First-principles data

When Ra2PbCoO6 in I4/mmm is calculated with r2SCAN+U, the energy of formation is -1.80 eV per atom.

When Ag3F in R-3m, No. 166 (without spin polarization) is calculated with r2SCAN, the volume is 15.4 Å³ per atom.

When Al5GaCo2 in P-6m2, No. 187 is calculated with PBE, the energy of formation is -0.36 eV per atom.

We ran r2SCAN on Zn2BeP2 in P4_2/nmc, No. 137 and found that its energy of formation is -0.26 eV per atom.

When elpasolite AlKCs2F6 is calculated with HSE06, the calculated least direct gap is 8.99 eV, the density is 4.14 g/cm³ and the energy above competing phases is -32 meV/atom.

We ran r2SCAN on a (111)-oriented surface of B2 PtSc and found that its work function is 3.55 eV.

When Pt3CdS4 in Pmmm, No. 47 is calculated with r2SCAN, the volume is 20.6 Å³ per atom.

We ran r2SCAN on Pb2Ni2Mg13 in I4/mmm, No. 139 (without spin polarization) and found that its density is 3.91 g/cm³, its cohesive energy is 2.26 eV/atom and its states at Fermi level is 0.29 per eV per atom.

We ran r2SCAN on BeNa4P2 in R-3m, No. 166 and found that its net moment is 0.00 μB per atom.

When Cs2AsF5 in I4mm, No. 107 is calculated with a learned potential, at 300 K with vibrations, on a structure that the potential relaxed and DFT didn't, the volume at 300 K with vibrations by a learned potential is 22.92 Å³ per atom.

When Cr2FeLiO8 in C2/m, No. 12 is calculated with r2SCAN+U, the density is 3.42 g/cm³.

When Co10Mn4TiGe5 in I4/m, No. 87 is calculated with r2SCAN, the largest atomic moment is 3.24 μB, the magnetisation is 1.10 T, the size of the spin polarisation at Fermi level is 95 % and the lead of parallel spins over the best other order is 124 meV per magnetic atom.

When BeMg3Y3Si2 in P-62m, No. 189 is calculated with r2SCAN, the calculated band gap is 0.00 eV.

We ran r2SCAN+rVV10 on Na2GeS3 in Cmc2_1, No. 36 and found that its bulk modulus is 31 GPa.

When AuCsSb in Cmcm, No. 63 is calculated with r2SCAN, the net moment is 0.00 μB per atom.

When NiKO2 in P4_12_12, No. 92 is calculated with r2SCAN, the net moment is 0.00 μB per atom.

When MnLi2OS in I2_12_12_1, No. 24 is calculated with r2SCAN, the energy of formation is -1.54 eV per atom.

We ran PBE on Ba5Bi3Br in P63/mcm and found that its net moment is 0.00 μB per atom.

We ran r2SCAN+rVV10 on AlNaTe2 in I4/mcm, No. 140 and found that its net moment is 0.00 μB per atom.

When Sr2SiSe4 in Pnma is calculated with HSEsol, the net moment is 0.00 μB per atom.

When C4H6S4 in P-1, No. 2 is calculated with r2SCAN+D4, the net moment is 0.00 μB per atom.

When AlPO4 (aluminium orthophosphate) in Amm2, No. 38 is calculated with PBE, the volume is 21.2 Å³ per atom. When AlPO4 (P3121) is measured, the volume is 12.89 Å³/atom (diffraction).

We ran PBE on SnY2CaO6 in P1, No. 1 and found that its net moment is 0.00 μB per atom.

When VI2 in Fd-3m is calculated with HSE06, the calculated band gap is 3.54 eV.